Calculated properties

NdCuO2 in No. 166, V_{O}⁰, oxygen-rich environment by r2SCAN → defect formation enthalpy ΔHf 5.4 eV
Ti5Si4 in Pnma, (031) surface by r2SCAN → work function φ 4.2 eV
(110) Ag3GeO4 surface in No. 5 by r2SCAN (remark: perhaps lowered by a distortion) → surface formation energy 0.5 J m⁻²
rubidium trimolybdate (Rb2Mo3O10) in No. 15 by r2SCAN → incompressibility 23 GPa
HfNb2B4 in No. 71 by r2SCAN → theoretical density 8.99 g cm⁻³, decomposition energy (negative if stable) 12 meV/atom, cohesive energy 7.21 eV atom⁻¹, DOS(EF) 0.14 per eV per atom
(110) KPt4Si4 surface in No. 97, slab: large by RPBE → RPBE ΔE_ads(*C) 4.077 eV
SnNbO4 in No. 15, V_{O}⁰, oxygen-rich environment by r2SCAN → defect formation enthalpy ΔHf 4.0 eV
HfSe in No. 225 by r2SCAN → theoretical density 10.84 g cm⁻³, cohesive energy 5.24 eV atom⁻¹, DOS(EF) 0.662 per eV per atom
orthorhombic beryllium silicon nitride by r2SCAN+rVV10 → theoretical density 3.25 g cm⁻³, decomposition energy (negative if stable) -150 meV/atom, cohesive energy 6.03 eV atom⁻¹ [observed: density 3.24 g/cm³ (298 K, X-ray)]
Mg8Cd23ZnSe32 in No. 111 by HSEsol → theoretical E_gap 1.9 eV
LiNbO3-type magnesium titanate in No. 161 by r2SCAN+U → theoretical density 3.91 g cm⁻³, decomposition energy (negative if stable) 22 meV/atom [observed: MgTiO3 (hexagonal, R-3): density 3.85 g/cm³ (298 K)]
La3Zn2Ga9 in Immm, (101) surface by r2SCAN → work function φ 3.6 eV
LaGaGe2O7 in No. 14 by HSE06 → mean atomic volume 13 Å³ per atom
NpCoGa5 in No. 123 by r2SCAN → net magnetic moment μ 0.0 μ_B/atom
DyAlO3 in Pnma by r2SCAN+rVV10 → formation energy from the elements -3.7 eV atom⁻¹ [observed: formation enthalpy -1794.6 kJ/mol (perovskite, 298 K)]
Zr5O2N5 in C2/m, interstitial S by r2SCAN → change in total magnetic moment of the cell on adding one S atom 0.00 μ_B
barium bromate (Ba(BrO3)2) in No. 43 by HSE06 → net magnetic moment μ 0.0 μ_B/atom
Nb2VC2 in No. 12 by r2SCAN → mean atomic volume 12 Å³ per atom
RbIrS2 in R-3m, neutral Ir vacancy by r2SCAN → change in total supercell magnetisation on introducing a vacancy 1 μ_B
(112) HfCo2B2 surface in No. 139, NSP calculation by r2SCAN → surface formation energy 2.9 J m⁻²
(112) Ho6TlGa2 surface in No. 71 by r2SCAN → surface formation energy 1.3 J m⁻²
HfZr2C3 in P-3m1, (11-22) surface, sites: 1 by RPA, on RPBE's structures → H adsorption energy (RPA) -1.60 eV
CaLu2S4 in Pnma by derived from HSE06, and from the study of doping limits (r2SCAN, against HSE06's band edges) → Fermi energy range ΔEF between the two doping limits 2.31 eV
Ca12AgV7O32 in No. 1 by r2SCAN → incompressibility 75 GPa
Mg2V2O7 in P-1 by HSE06 → theoretical E_gap 4.2 eV
YMoN2 in No. 62 by r2SCAN, for its lowest face → E_surf 1.78 J m⁻², workfunction ϕ 3.77 eV
Fe6CoGe in No. 166 by r2SCAN+rVV10 → incompressibility 176 GPa
Sr2TeF2 in No. 164 by HSE06 → theoretical E_gap 2.6 eV
Rb2V3O8 in P4bm by r2SCAN+rVV10 → shear elastic modulus 23 GPa, Young's modulus of elasticity 60 GPa
CuGe7As8Te20 in No. 1 by r2SCAN+rVV10 → shear elastic modulus 13 GPa, Young's modulus of elasticity 35 GPa
ScAu4 in I4/m by MS2 → formation energy from the elements -0.6 eV atom⁻¹ [observed: formation enthalpy -286.5 kJ/mol (high-temperature direct synthesis calorimetry)]
Sc2Cu2In in No. 127 by r2SCAN → theoretical density 6.16 g cm⁻³, decomposition energy (negative if stable) -36 meV/atom, cohesive energy 4.07 eV atom⁻¹, DOS(EF) 0.69 per eV per atom